| formula | space group | system | measured | method | result |
|---|---|---|---|---|---|
| monoclinic NbTaO$_5$ | P2/m | -1% (100) biaxial strain | - | DFT (r2SCAN) | longest O–X distance (X = first-shell neighbor) 2.110 Å; strain along the (100) plane normal 0.725 % |
| monoclinic Al$_2$RhRu | Pm | - | - | DFT (PBEsol) | average volume per atom 13 Å3/atom |
| trigonal ordered Sc$_{0.5}$Al$_{1.5}$BN$_3$ | P3m1 | pressurized to 8 GPa | - | DFT (LDA) | calculated direct gap E$_g$,dir 2.965 eV |
| tetragonal lutetium tantalate (LuTaO$_4$) | P-4m2 | pressurized to 5 GPa | LuTaO4 (P2/c) at ambient pressure: volume = 11.92 Å³/atom (diffraction) | DFT (PBE) | average volume per atom 11 Å3/atom |
| trigonal ordered CdSe$_{0.5}$Te$_{0.5}$ | P3m1 | -0.8% (0001) biaxial strain | - | DFT (PBEsol) | minimum optical phonon frequency ω$_{min}$ at the Γ point (imaginary modes negative) 28.46 cm⁻¹ |
| Nb2CSi | Pmmn | - | - | DFT (PBE) | theoretical density 6.566 g/cm3; average nearest-neighbor distance 2.251 Å; a 3.127 Å; unit cell dimension b 4.779 Å; cell length c 7.647 Å; average first-shell bond length around the Nb site 2.382 Å |
| CaF2-type nickel disilicide | - | +2% (001) biaxial strain, out-of-plane dimension fixed | - | DFT (PBE) | density of states within about 0.2 eV of the Fermi energy 0.304 states/eV per atom; average band velocity magnitude at E$_F$ 6.939 10⁵ m/s |
| trigonal InCsI₂ | P3̄m1, trigonal | - | - | DFT (PBE) | a 5.176 Å; cell length c 8.931 Å; theoretical density 4.019 g/cm3; average nearest-neighbor distance 3.663 Å |
| orthorhombic Sn$_3$Cu$_{12}$Sb | Pmm2 | +1.5% (001) biaxial strain | - | DFT (PBE) | average volume per atom 15 Å3/atom |
| Ge2Au2Te5 | P-3m1 | P-3m1 order with 0% unlike pairs | - | DFT (PBEsol) | average volume per atom 25 Å3/atom |
| cubic aluminum (Al) | Fm-3m | pressurized to 4 GPa | - | revTPSS | density of states within about 0.2 eV of the Fermi energy 0.375 states/eV per atom; average band velocity magnitude at E$_F$ 14.67 10⁵ m/s |
| Zr8CN7 | C2/m | +1.2% uniaxial strain along [100] | - | optB88-vdW | density of states within about 0.4 eV of the Fermi energy 0.309 states/eV per atom |